First-principles data

YScCO in P6₃mc, hexagonal by MACE-MPA-0+D3(BJ) (machine-learned potential) (remark: without LO-TO splitting) → highest Γ-point phonon frequency 561 1/cm
Zn₃SeTe₂ in P3m1, trigonal by DFT (PBEsol) (remark: without LO-TO splitting) → highest Γ-point phonon frequency 217 1/cm
Zr₂N₂Te in P6₃/mmc, hexagonal, (0001) in-plane biaxial strain of -1% by DFT (PBEsol) (remark: without LO-TO splitting) → highest Γ-point phonon frequency 565 1/cm
YScAl₄ in F-43m, cubic by PET-OMat-S (machine-learned potential) (remark: without LO-TO splitting) → highest Γ-point phonon frequency 418 1/cm
Na₂HgTe₂ in I4/mmm, tetragonal by MACE-MPA-0 (machine-learned potential) (remark: without LO-TO splitting) → highest Γ-point phonon frequency 192 1/cm
MnP-type platinum monosilicide, under uniaxial strain of -1% in the [001] direction by MACE-MPA-0 (machine-learned potential) (remark: without LO-TO splitting) → highest Γ-point phonon frequency 376 1/cm
NbNi₂Al in P4/mmm, tetragonal by HSE06 hybrid DFT (remark: without LO-TO splitting) → highest Γ-point phonon frequency 321 1/cm
VGaO₂ in R-3m, rhombohedral by DFT (PBEsol) (remark: without LO-TO splitting) → highest Γ-point phonon frequency 608 1/cm
HfNbSi₂C₄ in P3m1, trigonal, (0001) in-plane biaxial strain of -2.25% by HSE06 hybrid DFT (remark: without LO-TO splitting) → highest Γ-point phonon frequency 844 1/cm
ordered Hg₀.₂₅Mg₀.₇₅Te in Amm2, orthorhombic by DFT (PBEsol) (remark: without LO-TO splitting) → highest Γ-point phonon frequency 276 1/cm
CdO (cadmium monoxide) in P6₃mc, hexagonal by MACE-MPA-0 (machine-learned potential) (remark: without LO-TO splitting) → highest Γ-point phonon frequency 439 1/cm [lab value: CdO (rocksalt, Fm-3m): highest zone-centre phonon = 262 cm⁻¹ (infrared measurements)]
Nb₆C₂ON₃ in Cm, monoclinic, (001) in-plane biaxial strain of -2.4% by r2SCAN meta-GGA (remark: without LO-TO splitting) → highest Γ-point phonon frequency 752 1/cm
Ga₂AlB₂P₅ in R3m, rhombohedral, using the Ga₂AlB₂As₅ cell parameters by DFT (PBEsol) (remark: without LO-TO splitting) → highest Γ-point phonon frequency 680 1/cm
monoclinic calcium dicarbide-II by DFT (PBEsol) (remark: without LO-TO splitting) → highest Γ-point phonon frequency 1878 1/cm [lab value: highest zone-centre phonon = 1874 cm⁻¹ (powder, Raman)]
Y₆Pd₂LiHg₃ in I4mm, tetragonal by r2SCAN meta-GGA (remark: without LO-TO splitting) → highest Γ-point phonon frequency 326 1/cm
AuAgBr6 in R-3 by HSE06 hybrid DFT (remark: without LO-TO splitting) → highest Γ-point phonon frequency 221 1/cm
Li2CdSn in F-43m by HSE06 hybrid DFT (remark: without LO-TO splitting) → highest Γ-point phonon frequency 283 1/cm
MoP (molybdenum monophosphide) in P-6m2, hexagonal, (11-20) in-plane biaxial strain of +1% by PET-OMat-S (machine-learned potential) (remark: without LO-TO splitting) → highest Γ-point phonon frequency 393 1/cm [lab value: unstrained MoP (P-6m2): highest zone-centre phonon = 409 cm⁻¹ (single crystal, Raman at room temperature)]
Ca₂NI in P6₃/mmc, hexagonal, (10-10) in-plane biaxial strain of +2% by r2SCAN+D3(BJ)-ATM (remark: without LO-TO splitting) → highest Γ-point phonon frequency 468 1/cm
YZrLi₂ in Fm-3m, cubic by SevenNet-l3i5 (machine-learned potential) (remark: without LO-TO splitting) → highest Γ-point phonon frequency 339 1/cm
TiHfAu in P4/nmm, tetragonal by SevenNet-0 (machine-learned potential) (remark: doubtful: it relaxed to a cell whose proportions differ from the given one's by over 8%; without LO-TO splitting) → highest Γ-point phonon frequency 182 1/cm
LiYSe₂ in R-3m, rhombohedral by DFT (PBEsol) (remark: without LO-TO splitting) → highest Γ-point phonon frequency 272 1/cm
InGa5Te3Se3 in Cm, +1% uniaxial strain along [010] by r2SCAN+D3(BJ) (remark: without LO-TO splitting) → highest Γ-point phonon frequency 292 1/cm
MgRh2PtB in P4/mmm by AM05 (remark: without LO-TO splitting) → highest Γ-point phonon frequency 659 1/cm